Simulation summary

tetragonal FePd2Cu (space group P4/mmm, No. 123), ε_[001] = -1.5%, uniaxial
functional: r2SCAN
remark: without LO-TO splitting
ω_max(Γ): 256 cm⁻¹

tetragonal CdMnP (space group P4/nmm, No. 129)
functional: MACE-MPA-0 (machine-learned potential)
remark: doubtful: it relaxed to a cell whose proportions differ from the given one's by over 8%
single-crystal elastic constant C44: 9.00 GPa
ν_VRH: 0.390
polycrystalline longitudinal sound velocity: 3.730 km/s
polycrystalline shear wave velocity: 1.583 km/s
Debye temperature derived from elastic moduli: 213.1 K

tetragonal La5Ag (space group P4/mmm, No. 123), +3% equibiaxial strain in (110), other strain components zero
functional: LDA
electronic density of states near the Fermi level (within about 0.2 eV): 1.720 states/eV per atom

tetragonal Mg3SnS4 (space group P4/mmm, No. 123), applied [100]–[001] shear of +3.6%
functional: HSE06
electronic density of states near the Fermi level (within about 0.2 eV): 0.013 states/eV per atom
E_strain: 2.983 meV/atom
shear stress: 1.350 GPa

tetragonal SrInAlTe4 (space group P4/nbm, No. 125)
functional: PET-MAD-S 1.6 (machine-learned potential)
G_VRH: 14.61 GPa
polycrystalline Young's modulus (Hill): 36.71 GPa
single-crystal elastic constant C11: 38.84 GPa
single-crystal elastic constant C12: 18.94 GPa
single-crystal elastic constant C13: 13.30 GPa
single-crystal elastic constant C33: 59.01 GPa

Ti4Co3Cu (space group Pmmm), +4.5% shear strain between [100] and [010]
functional: WC
remark: doubtful: the result may owe much to the strain of another method's geometry
magnetic moment per atom: 0.19 μB per atom

cubic Mg6TiO8 (space group Fm-3m, No. 225)
functional: DSH
theoretical VBM–CBM gap: 7.68 eV

rhombohedral Li4NCl (space group R-3m, No. 166), (0001) in-plane biaxial strain of -1%
functional: rev-vdW-DF2
E_strain: 0.868 meV/atom
avg. in-plane stress (+ = tension): -1.098 GPa

cubic BaZrO3 (space group Pm-3m), -2% uniaxial strain along [001]
functional: GW (G0W0@HSE06)
theoretical VBM–CBM gap: 5.12 eV
expt.: unstrained BaZrO3 (Pm-3m): band gap 5.1 eV (powder, UV-vis diffuse reflectance)

triclinic K6B2Sb2AsP (space group P1, No. 1)
functional: TASK
theoretical VBM–CBM gap: 2.69 eV

tetragonal NbFe4 (space group I4/mmm, No. 139)
functional: PBEsol
electronic density of states near the Fermi level (within about 0.2 eV): 0.740 states/eV per atom
spin polarization near the Fermi level: 27.31 %
G_VRH: 73.14 GPa
polycrystalline Young's modulus (Hill): 196.6 GPa
single-crystal elastic constant C11: 269.7 GPa
single-crystal elastic constant C12: 164.9 GPa

tetragonal lithium aluminum disulfide (space group I-42d, No. 122)
functional: PBEsol
mean atomic volume: 19.6 Å^3/atom